Calculated properties

r2SCAN+rVV10 predicts that a film of BaF₂(111) [Fm3̄m] on ZrO₂(111) [Fm3̄m] has a work of separation of 0.540 J/m2, a shortest interatomic distance across the interface of 2.13 Å and a potential step due to the interface dipole of -0.966 eV.

r2SCAN+rVV10 with HSE06 band edges gives Te₄O₉(0001) [R3̄] grown on MoS₂(0001) [P6₃/mmc] a valence band offset (film relative to the substrate) of -1.76 eV and a conduction band offset (film relative to the substrate) of 0.410 eV.

r2SCAN+rVV10 with HSE06 band edges predicts that CdSe(0001)B [P6₃mc] grown on Ca₂AsI(0001) [R3̄m], lattice match 2 has a valence band offset (film relative to the substrate) of -0.538 eV and a conduction band offset (film relative to the substrate) of -1.19 eV.

r2SCAN+rVV10 with HSE06 band edges gives AlN(101̄0) [P6₃mc] covered by PrCd(100) [Pm3̄m], lattice match 4 (remark: this method failed a lab check: a barrier's change between two metals on one substrate; 4f levels left out) an Ec − EF at the interface of 2.35 eV and an EF − Ev at the interface of 3.29 eV.

PBEsol predicts that the Ti₃P (131) surface in Cmcm, no. 63 has a surface energy γ of 2.25 J/m2.

r2SCAN+rVV10 predicts that a film of Ru(0001) [P6₃/mmc] on Bi₂MgO₆(101) [P4₂/mnm] has a shortest interatomic distance across the interface of 1.99 Å and a potential step due to the interface dipole of -1.69 eV.

As measured, SiO2 (P42/mnm) has an optical gap of 8.75 eV (single crystal, 290 K, optical absorption threshold). r²SCAN predicts that low quartz (SiO₂) has a calculated lowest direct bandgap of 6.88 eV.

r2SCAN+rVV10 with HSE06 band edges gives ZnWO₄(010) [P2/c] grown on MgNb₂O₆(010) [Pbcn] a valence band offset (film relative to the substrate) of -0.0981 eV and a conduction band offset (film relative to the substrate) of -0.933 eV.

r2SCAN+rVV10 gives a film of Ru(101̄1) [P6₃/mmc] on TiSi(001) [Pnma], lattice match 4 a work of separation of 4.87 J/m2, a shortest interatomic distance across the interface of 2.27 Å and a contact potential difference Φ(film) − Φ(substrate) of 1.02 eV.

r²SCAN gives MoAl₃ in Immm, no. 71 a rigidity modulus of 97 GPa and an E of 239 GPa.

r2SCAN+rVV10 with HSE06 band edges gives Pbca ZnSb(001) on Fm-3m MgO(100) a valence band offset (film relative to the substrate) of 1.96 eV and a conduction band offset (film relative to the substrate) of -4.07 eV.

a dielectric-dependent hybrid+SOC gives the junction between KTaO₃ and La₀.₅Y₀.₅Al₀.₂₅Sc₀.₇₅O₃, coherently strained to (001)-oriented KTaO₃ (remark: this method failed a lab check: barrier for electrons) a conduction band offset (second layer relative to the first layer) of 2.66 eV.

r2SCAN+rVV10 gives a film of NbC(100) [Fm3̄m] on Li(100) [Im3̄m] a work of separation of 1.64 J/m2, a shortest interatomic distance across the interface of 2.06 Å and a contact potential difference Φ(film) − Φ(substrate) of 0.534 eV.

r2SCAN+rVV10 gives a film of SiO₂(101̄0) [P3₂21] on GaF₃(011̄2) [R3̄c] a work of separation of 3.01 J/m2, a shortest interatomic distance across the interface of 1.65 Å and a potential step due to the interface dipole of 1.12 eV.

r2SCAN+rVV10 with HSE06 band edges gives Fm-3m NbC(100) on Fm-3m KCl(100), fit 2 (remark: this method failed a lab check: a barrier's change between two metals on one substrate) an Ec − EF at the interface of 2.26 eV and an EF − Ev at the interface of 4.33 eV.

HSE06+SOC predicts that the junction between In₀.₃₁₂₅Ga₀.₆₈₇₅As₀.₃₁₂₅Sb₀.₆₈₇₅ and InₓAl₁₋ₓAs (x = 0.1875), coherently strained to (001)-oriented InP has a conduction band offset (second layer relative to the first layer) of 0.314 eV, a valence band offset (first layer relative to the second layer) of 1.09 eV and a calculated Eg(second layer) of 1.75 eV.